Simulation summary

Crystal & Space group & System & Theory & Remark & Result & measured \\
\hline
HfWTi3C5 & R3m & at 2 GPa & DFT (r2SCAN) & - & volumetric change -0.703 % & - \\
C9H5N & P-1 & - & DFT (LDA) & - & harmonic mean of the directional hole effective masses 3.023 m_e & - \\
Hf2ZrTiO8 & C2/m & +1% biaxial strain in the (001) plane & DFT (r2SCAN) & doubtful & average electron effective mass 1.21 m_e & - \\
Te (tellurium) & P3121 & +1.2% uniaxial strain along [0001] & DFT (r2SCAN) & - & V/N 36 Å^3/atom & unstrained Te (P3221): volume 33.77 Å³/atom (diffraction) \\
PbCdS2 & P3m1 & - & HSE06@PBE & - & computed band gap 1.8 eV & - \\
TiNb6Ge & Amm2 & - & MACE-MPA-0 (machine-learned potential) & - & G_Hill 39.66 GPa; VRH-averaged elastic modulus E 110.4 GPa; Poisson's ratio (Voigt–Reuss–Hill average) 0.392; polycrystalline longitudinal elastic wave velocity vl 5.275 km/s; polycrystalline shear wave velocity 2.223 km/s; Debye characteristic temperature from elastic data 288.1 K & - \\
InAl4Sb4As & I-4 & - & DFT (r2SCAN) & - & elastic constant C13 41.54 GPa; elastic constant C33 86.59 GPa; elastic constant C44 41.21 GPa; Poisson's ratio (Voigt–Reuss–Hill average) 0.260; estimated Vickers hardness (empirical correlation) 4.874 GPa; polycrystalline longitudinal elastic wave velocity vl 4.708 km/s & - \\
GeAt2 & P63mc & on the lattice of SnAt2 & r2SCAN+rVV10 & - & average electron effective mass 0.23 m_e & - \\